Calculated properties

Crystal  Space group  System  Method  V/N [Å³ per atom]  experimental value
MoS<sub>3</sub> (molybdenum trisulfide)  Pnma, #62  -  rev-vdW-DF2  23.8  -
AgMg<sub>2</sub>Zr  I4/mmm, #139  -  PET-OMat-S (machine-learned potential)  20.6  -
Ca2In  I4/mmm  -  DFT (r2SCAN)  33.3  Ca2In (Pnma): volume 32.53 Å³/atom (diffraction)
Co<sub>2</sub>Fe<sub>3</sub>  P-3m1, #164  -  MACE-MPA-0 (machine-learned potential)  13.1  -
C<sub>20</sub>H<sub>10</sub>N<sub>4</sub>O<sub>2</sub>  P-1, #2  at 3 GPa  r2SCAN+rVV10  8.7  C20H10N4O2 (P-1) at ambient pressure: volume 10.30 Å³/atom (296 K, diffraction)
GaPd<sub>2</sub>Pt  P4/mmm, #123  -  PET-OMat-S (machine-learned potential)  15.1  -
PAt3  R-3  -  HSE06+D3(BJ)  36.8  -
NpSn<sub>3</sub>  P4/mmm, #123  +1% biaxial strain in the (100) plane  DFT (PBEsol)  24.1  unstrained NpSn3 (Pm-3m): volume 24.77 Å³/atom (diffraction)